formula & space group & theory & result \\
\hline
KSmPdO3 & C2/m & a Pourbaix diagram (r2SCAN, with tabulated energies of ions and oxides) & peak proportion of atoms other than oxygen and hydrogen passing into solution or the gas phase in the −0.7 to 0.7 V window at pH 7 67 %; volume of O-bearing solid corrosion products normalised to the parent volume where the parent is least stable in the −0.7 to 0.7 V window at pH 7 0.0; max. ΔG_pbx (pH 7, −0.7 to 0.7 V) 0.94 eV/atom \\
scheelite-type O4ScV & - & DFT (r2SCAN) & E_f -3.11 eV/atom \\